At the DFT-PBEsol level, HfMoVC₂ in #160 shows a volume of 11.8 Å³/atom.
At the DFT-r2SCAN level, KFeSe₂ in #15 (-1% equibiaxial strain in (001)) shows a longest distance from Se to its first shell of neighbours of 2.364 Å and a strain normal to the (001) plane of 0.331 %.
According to PET-OMAD-S (machine-learned potential), Mo₆GaSb in #200 has a shear modulus (Hill average) of 124.3 GPa, a Young's modulus (Hill average) of 316.2 GPa, an elastic constant C11 of 449.2 GPa, an elastic constant C12 of 121.9 GPa, an elastic constant C44 of 103.3 GPa and a Poisson's ratio (Hill average) of 0.272.
According to DFT (LDA), Y2Ga2AlInN6 in P1 (+1.5% uniaxial strain along [001]) has a volume of 13.3 Å³/atom.
According to DFT (LDA), AlBNAs in #187 has a bulk modulus of 77 GPa.
At the DFT-PBEsol level, rock-salt niobium carbide in #225 shows an elastic constant C44 of 170.8 GPa, a Poisson's ratio (Hill average) of 0.228, a longitudinal speed of sound in a polycrystal of 8.752 km/s, a transverse speed of sound in a polycrystal of 5.194 km/s and an elastic Debye temperature of 770.1 K. When NbC (Fm-3m) is measured, the C44 is 150 GPa (rock salt, single crystal), the Poisson's ratio is 0.22 (experiment of Brown et al. 1966) and the Debye temperature is 761 K (NaCl type, calorimetric).
According to DFT-PBEsol, AgGaOS in #25 (-2.4% equibiaxial strain in (010)) has a density of states within about 0.2 eV of the Fermi level of 0.127 states/eV per atom, an energy relative to the unstrained cell of 10.24 meV/atom and a mean in-plane stress, positive in tension of -3.918 GPa.
At the DFT-PBE level, Ta5VC6 in P-3m1 (+1.5% uniaxial strain along [11-20]) shows a lattice constant a of 3.146 Å, a lattice constant c of 15.22 Å, a density of 12.96 g/cm³, a mean distance to the nearest neighbour of 2.203 Å, a shortest distance from C to its first shell of neighbours of 2.150 Å and a longest distance from C to its first shell of neighbours of 2.251 Å.
According to DFT-r2SCAN, Na₂MnNiF₇ in #74 has a largest spin moment on one atom of 3.750 μB.
At the DFT (LDA) level, TaSiC₂ in #156 (-3% [112̄0] uniaxial strain) shows a calculated band gap of 0.00 eV.
At the RPBE level, a 2D form of Hf₃Zr₂S₁₀ (+1.5% uniaxial strain along the shortest lattice vector, other dimensions fixed) shows an electron affinity of 5.08 eV.
At the DFT-PBE level, layered perovskite Sr₂MoO₄ (+0.8% equibiaxial strain in (100)) shows a calculated band gap of 0.00 eV. Experiment gives unstrained Sr2MoO4 (I4/mmm) a band gap of 0 eV (a metal, no gap).
According to DFT-PBEsol, BaTeSe in #69 has a hole mass (harmonic mean over directions) of 0.406 m_e.
According to LAK, YAl₂Si₂ in #164 has a density of states within about 0.2 eV of the Fermi level of 0.304 states/eV per atom.
According to MACE-MPA-0 (machine-learned potential), LaScInBiO₆ in #6 has a formation energy of -2.47 eV/atom.
According to PBEsol0, Rb4PtPd in R-3m (on the lattice of K4PtPd) has a calculated smallest direct gap of 1.986 eV.
According to MACE-MPA-0 (machine-learned potential), BiAlO₃ in #99 has a volume of 12.4 Å³/atom.
At the DFT-PBE level, WTiS₃Se in #156 (remark: doubtful) shows a density of states within about 0.2 eV of the Fermi level of 0.182 states/eV per atom.
According to rSCAN, AlN in Fm-3m has a volume of 8.2 Å³/atom. When AlN (P63mc) is measured, the volume is 10.43 Å³/atom (diffraction).
According to PW91, Ti₃Cu₂Al in #59 has a volume of 15.1 Å³/atom.
According to SCAN, K₃TaO₈ in #121 has a mean electron effective mass of 1.53 m_e.
According to DFT-r2SCAN, In₇AlP₇As in #6 (+1% equibiaxial strain in (001)) has a calculated band gap of 1.02 eV.
At the DFT-PBE level, Ga₃NPAs in #156 (+2.4% equibiaxial strain in (112̄0)) shows a strain normal to the (11-20) plane of -1.773 %.
At the MS2 level, BaTaNb₂O₆ in #8 shows a density of states within about 0.2 eV of the Fermi level of 0.292 states/eV per atom.
According to EAM (force field), PdAg₃ in #187 has a bulk modulus of 113 GPa.
At the WC level, a 2D form of lead telluride shows an ionization energy of 4.95 eV.
According to DFT-PBE, Ni₂InSb in #71 (at 2 GPa) has a longest distance from Ni to its first shell of neighbours of 3.187 Å and a change in volume of -2.013 %.
At the DFT-r2SCAN level, Zr₂AlC MAX phase in #194 (under uniaxial strain of +1% in the [0001] direction, other dimensions fixed) shows a mean distance to the nearest neighbour of 2.494 Å, a shortest distance from Zr to its first shell of neighbours of 2.299 Å and a longest distance from Zr to its first shell of neighbours of 2.299 Å.
According to DFT-r2SCAN, GaVTe₄ in #187 (remark: doubtful: the cell's symmetry or starting geometry may have kept it from a lower structure) has a net magnetic moment of 0.16 μB/atom.
According to SevenNet-0 (machine-learned potential), Pb3CdSn2Te6 in Cmmm has a formation energy of -0.37 eV/atom.
According to revPBE, VFeC in #156 (+0.8% [0001] uniaxial strain) has a volume of 10.4 Å³/atom.
At the MEAM (force field) level, Mn2FeNi in P2/m (-0.8% biaxial strain in the (001) plane) shows an energy relative to the unstrained cell of 1.328 meV/atom and a mean in-plane stress, positive in tension of -2.263 GPa.